According to HSE06+D3(BJ), triclinic VNIBr3 in P-1 has a lowest optical phonon frequency at Γ (imaginary shown as negative) of 38.74 cm-1. At the PET-MAD-S 1.6 (machine-learned potential) level, tetragonal NaK2F3 in I4/mmm shows a lowest optical phonon frequency at Γ (imaginary shown as negative) of 22.05 cm-1. At the AM05 level, tetragonal Pb2Ag2SeTeF2 in P4mm shows a lowest optical phonon frequency at Γ (imaginary shown as negative) of 42.69 cm-1. According to PET-OMAD-S (machine-learned potential), orthorhombic SnSi2Ge3 in Imm2 has a lowest optical phonon frequency at Γ (imaginary shown as negative) of 60.71 cm-1, a directionally averaged lattice thermal conductivity κL at room temperature of 20.20 W/m-K and a mean phonon thermal conductivity κph at room temperature, excluding phonon-isotope scattering of 22.65 W/m-K. At the r²SCAN level, rhombohedral Pb4SSe2Te in R3m (+3% isotropic strain within the (11-20) plane) shows a lowest optical phonon frequency at Γ (imaginary shown as negative) of 30.46 cm-1. At the MACE-MPA-0 (machine-learned potential) level, tetragonal Ti2Ag in I4/mmm (+2% uniaxial strain parallel to [100]) shows a lowest optical phonon frequency at Γ (imaginary shown as negative) of 114.1 cm-1. At the r²SCAN level, cubic CdSe in Fm-3m (+1% isotropic strain within the (001) plane) shows a lowest optical phonon frequency at Γ (imaginary shown as negative) of 73.86 cm-1. At the SevenNet-l3i5 (machine-learned potential) level, tetragonal PbMgBiH in P4/nmm (constrained to the BaMgBiH lattice) shows a lowest optical phonon frequency at Γ (imaginary shown as negative) of -481.7 cm-1. According to GGA-PBEsol, orthorhombic Ta2CuRuNi2Ga2 in C222 (constrained to the V2CuRuNi2Ga2 lattice) has a lowest optical phonon frequency at Γ (imaginary shown as negative) of 62.29 cm-1. At the PET-MAD-S 1.6 (machine-learned potential) level, Zn2Cu in P4/nmm (on the lattice of Ag2Cu) shows a lowest optical phonon frequency at Γ (imaginary shown as negative) of 12.63 cm-1. At the HSE03 level, orthorhombic Ag3Zn2Al in Cmmm shows a lowest optical phonon frequency at Γ (imaginary shown as negative) of 34.94 cm-1. At the PET-OMAD-S (machine-learned potential) level, rhombohedral Sb in R-3m (-3% isotropic strain within the (10-10) plane) shows a lowest optical phonon frequency at Γ (imaginary shown as negative) of 46.59 cm-1. According to GGA-PBEsol, LaPt4Pd in P-6m2 has a lowest optical phonon frequency at Γ (imaginary shown as negative) of 40.67 cm-1, a 300 K lattice-scattering resistivity in the basal plane of 30.49 μΩ-cm, an e-ph resistivity at room temperature (I ∥ c) of 16.72 μΩ-cm, an EPC constant λ of 0.404 and a conduction-electron mean free path at room temperature of 5.085 nm. According to MACE-MPA-0 (machine-learned potential), monoclinic CaZn3Te4 in Pm has a lowest optical phonon frequency at Γ (imaginary shown as negative) of 17.25 cm-1. According to GGA-PBEsol, LiSb3O4Br2 in Amm2 has a lowest optical phonon frequency at Γ (imaginary shown as negative) of 67.03 cm-1, a mean high-frequency relative permittivity of 6.515 and a mean long-wavelength refractive index of 2.552. At the Stillinger-Weber (force field) level, monoclinic CdHgSeTe in Pm (+0.8% uniaxial strain parallel to [001]) shows a lowest optical phonon frequency at Γ (imaginary shown as negative) of 46.80 cm-1. According to EAM (force field), tetragonal Au3AgCu2 in P4/mmm has a lowest optical phonon frequency at Γ (imaginary shown as negative) of 49.31 cm-1. According to SevenNet-l3i5 (machine-learned potential), BeAgVO4 in I-4 has a lowest optical phonon frequency at Γ (imaginary shown as negative) of 59.84 cm-1. At the GGA-PBEsol level, trigonal ZrTi2Ni3Si3 in P3m1 shows a lowest optical phonon frequency at Γ (imaginary shown as negative) of 121.1 cm-1. According to HISS, triclinic TiAgF6 in P-1 has a lowest optical phonon frequency at Γ (imaginary shown as negative) of 44.81 cm-1. According to MACE-MPA-0 (machine-learned potential), tetragonal ordered Ge0.25Si0.75 in I-42d (under uniaxial strain of +3% in the [100] direction, other dimensions fixed) has a lowest optical phonon frequency at Γ (imaginary shown as negative) of 124.8 cm-1. According to GGA-PBEsol, tetragonal TiZn2Si in P4/mmm (+2% biaxial strain in (001), no Poisson relaxation) has a lowest optical phonon frequency at Γ (imaginary shown as negative) of 151.3 cm-1. According to r²SCAN, Y6Zn3AlGa2 in Immm (+1.2% uniaxial strain along [001]) has a lowest optical phonon frequency at Γ (imaginary shown as negative) of 55.85 cm-1. At the WC level, hexagonal NiSn in P63/mmc (-1.5% uniaxial strain parallel to [0001]) shows a lowest optical phonon frequency at Γ (imaginary shown as negative) of 145.2 cm-1. According to r²SCAN, trigonal HfTiN in P3m1 has a lowest optical phonon frequency at Γ (imaginary shown as negative) of 167.8 cm-1. According to r²SCAN, triclinic Zn4Sn3GeN8 in P1 (5 GPa) has a lowest optical phonon frequency at Γ (imaginary shown as negative) of 103.0 cm-1. According to r²SCAN, orthorhombic ZnAs in Pbca (8 GPa) has a lowest optical phonon frequency at Γ (imaginary shown as negative) of 52.93 cm-1, a directionally averaged lattice thermal conductivity κL at room temperature of 4.785 W/m-K and a mean phonon thermal conductivity κph at room temperature, excluding phonon-isotope scattering of 4.818 W/m-K. In experiments on ZnAs (Pbca) at ambient pressure, the thermal conductivity is 2 W/(m K) (295 K, total conductivity measured at 2-400 K). According to PET-OMat-S (machine-learned potential), orthorhombic NiCuAl in Cmcm (+1.2% isotropic strain within the (010) plane) has a lowest optical phonon frequency at Γ (imaginary shown as negative) of 53.39 cm-1. According to HSE, tetragonal Cs2SbOCl5 in I4mm has a lowest optical phonon frequency at Γ (imaginary shown as negative) of -31.90 cm-1. At the r²SCAN level, Sc6Sb2PS3 in C2/m shows a lowest optical phonon frequency at Γ (imaginary shown as negative) of 97.32 cm-1. According to r²SCAN+D3(BJ), tetragonal BaHN in I4mm has a lowest optical phonon frequency at Γ (imaginary shown as negative) of 170.9 cm-1, a mean high-frequency relative permittivity of 4.540, a mean long-wavelength refractive index of 2.131 and a ne − no of -0.089. At the GGA-PBEsol level, rhombohedral ordered In0.2Al0.8N in R-3m (4 GPa) shows a lowest optical phonon frequency at Γ (imaginary shown as negative) of 122.2 cm-1, a directionally averaged lattice thermal conductivity κL at room temperature of 22.07 W/m-K, a basal-plane (⊥ c) lattice thermal conductivity at room temperature of 26.30 W/m-K, a κph ∥ c at room temperature of 13.61 W/m-K and a mean phonon thermal conductivity κph at room temperature, excluding phonon-isotope scattering of 22.10 W/m-K.